Benchmark for C4H14GaN (Pnma)

Volume. Calculations give 8.97 Å³/atom with r²SCAN+rVV10. Experiment gives 9.77 Å³/atom (220 K, diffraction).